Calculations on NaTaN2 (R-3m, #166) with DFT (LDA) yield a CBM effective mass of 0.58 m_e.

Calculations on cubic double perovskite Pb2MgWO6 (in the unit cell of Ba2MgWO6) with DFT-PBEsol yield a CBM effective mass of 0.98 m_e.

In the lab, unstrained PbSe (Fm-3m) shows an electron mass of 0.07 m_e (300 K). Calculations on rock-salt PbSe (Fm-3m) (+0.75% biaxial strain in the (001) plane) with DFT-r2SCAN yield a CBM effective mass of 0.15 m_e.

With DFT-PBE, we obtain for GaB2N2P (I-4m2, #119) (+3.6% (001) biaxial strain) a CBM effective mass of 0.43 m_e.

Calculations on cubic K3Bi (Fm-3m) with DFT (LDA) yield a CBM effective mass of 0.07 m_e.

Experiment gives unstrained ZnSe (F-43m) an electron mass of 0.13 m_e. With DFT-PBE, we obtain for zinc-blende ZnSe (F-43m) (-1% uniaxial strain along [001]) a CBM effective mass of 0.09 m_e.

With DFT-PBEsol, we obtain for B2NP (P-4m2, #115) (remark: doubtful: the gap is so narrow that the bands may be inverted) a CBM effective mass of 0.23 m_e.

With optB88-vdW, we obtain for rhombohedral KNbO3 (R3m, #160) (at 4 GPa) a CBM effective mass of 0.61 m_e.

Measurements on AlAs (F-43m) at ambient pressure find an electron mass of 0.34 m_e (300 K, density-of-states, per valley). Calculations on cubic AlAs (at 6 GPa) with DFT-PBEsol yield a CBM effective mass of 0.29 m_e.

Calculations on antifluorite Rb2Se with DFT-PBE yield a CBM effective mass of 0.31 m_e.

In the lab, SiO2 (amorphous) shows an electron mass of 0.5 m_e (film, tunnelling effective mass, thermally grown thin oxide, Fowler-Nordheim tunnelling). Calculations on β-cristobalite SiO2 (I-42d, #122) (+2% (001) biaxial strain) with DFT-PBEsol yield a CBM effective mass of 0.56 m_e.

Calculations on TiSiC2 (P-4m2, #115) with AM05 yield a CBM effective mass of 0.50 m_e.

Calculations on magnesite (MgCO3) (+1% (0001) biaxial strain) with PBE+D4 yield a CBM effective mass of 1.15 m_e.

Experiment gives ZnO (P63mc) an electron mass of 0.27 m_e (mean value). With DFT-PBE, we obtain for ZnO (F-43m) a CBM effective mass of 0.12 m_e.

Calculations on CaMg2Bi2 (P-3m1, #164) with DFT-PBEsol yield a CBM effective mass of 0.04 m_e.

With GLLB-SC, we obtain for vacancy-ordered double perovskite Cs2SnCl6 (at 1.5 GPa) a CBM effective mass of 0.55 m_e.

Calculations on TiSi2C3 (I-4m2, #119) (+2% (001) biaxial strain) with DFT-PBEsol yield a CBM effective mass of 0.30 m_e.

Calculations on ZrSiC2 (R3m, #160) with DFT-r2SCAN yield a CBM effective mass of 0.50 m_e.

With r2SCAN+D4, we obtain for B2PSb (R3m) (+3% uniaxial strain along [0001], other dimensions held) a CBM effective mass of 0.32 m_e.

Calculations on ZnGeN2 (R-3m, #166) with DFT-PBEsol yield a CBM effective mass of 0.43 m_e.

With DFT-PBE, we obtain for HfPtSi (F-43m, #216) a CBM effective mass of 1.07 m_e.

With DFT-PBE, we obtain for cubic BAs (F-43m, #216) (+1% (001) biaxial strain) a CBM effective mass of 0.30 m_e.

Calculations on KZnSb (P-6m2, #187) with WC yield a CBM effective mass of 0.05 m_e.

Calculations on β-SrCN2 (-1.6% (0001) biaxial strain) with mBJ yield a CBM effective mass of 0.83 m_e.

Calculations on ordered Rb0.25Li0.75I (Pm-3m, #221) with DFT-PBEsol yield a CBM effective mass of 0.31 m_e.

Calculations on MgSiO3 ilmenite (at 6 GPa) with BLYP yield a CBM effective mass of 0.41 m_e.

With LDA (VWN), we obtain for antifluorite Li2Te a CBM effective mass of 0.35 m_e.

Calculations on half-Heusler HfPtGe (F-43m, #216) with WC yield a CBM effective mass of 0.94 m_e.

With DFT-r2SCAN, we obtain for GaAlN2 (R3m) (+1.6% biaxial strain in the (0001) plane, other dimensions held) a CBM effective mass of 0.22 m_e.

With DFT-PBEsol, we obtain for Ga3BP4 (P-43m, #215) a CBM effective mass of 0.28 m_e.

Calculations on GaAl2NP2 (P3m1, #156) with r2SCAN+rVV10 yield a CBM effective mass of 0.22 m_e.

Calculations on CsAu (Pm-3m, #221) (+2.4% (110) biaxial strain) with DFT-PBEsol (remark: doubtful) yield a CBM effective mass of 0.23 m_e.